hafnium diboride (HfB<sub>2</sub>) [P-3m1, #164] | MN15-L | density of states within about 0.4 eV of the Fermi level: 0.086 states/eV per atom
lead hafnium oxide (PbHfO<sub>3</sub>) [R-3c, #167] | MACE-MPA-0 (machine-learned potential) | volume: 14.2 Å³ per atom; vs expt.: PbHfO3 (Pbam): volume 13.97 Å³/atom (diffraction)
ZrPtSSe<sub>3</sub>, Zr-site In in a sheet, sublattice concentration 1/6 | r2SCAN | lattice constant a: 3.677 Å | lattice constant b: 6.235 Å | height between the outermost atoms: 3.309 Å | mean distance from the doped site to its 6 nearest neighbours: 2.712 Å | change in area per atom: 0.475 %
TaPd [P4/mmm], (110) surface, 11.8 Å film | PBEsol | surface energy: 2.62 J/m²